Simulation summary

| crystal | space group | case | method | mean atomic volume [A^3/atom] | experiment |
|---|---|---|---|---|---|
| HfTiS4 | P-3m1, no. 164 | m/n superlattice, m = 3, n = 3 | HSE06+D3 | 21.1 | - |
| NaCaCl3 | R3c, no. 161 | - | r²SCAN | 26.2 | - |
| CoNiPdInSb | Pmm2, no. 25 | m/n superlattice, m = 1, n = 1 | PBEsol | 16.1 | - |
| Zr2Ti2Ag | Cmme, no. 67 | m/n superlattice, m = 2, n = 2 | HSE06 | 19.7 | - |
| LaCuSi | P6_3/mmc, no. 194 | - | PBEsol | 20.7 | volume 21.41 Å³/atom (diffraction) |
| Hf4Zr3Ti3Rh2 | R-3m, no. 166 | m/n superlattice, m = 2, n = 2 | r²SCAN | 19.6 | - |
| ZnCdAs4 | F222, no. 22 | m/n superlattice, m = 1, n = 1 | CAM-B3LYP | 23.8 | - |
| Ti5Cr | P-62m, no. 189 | - | r²SCAN | 17.0 | - |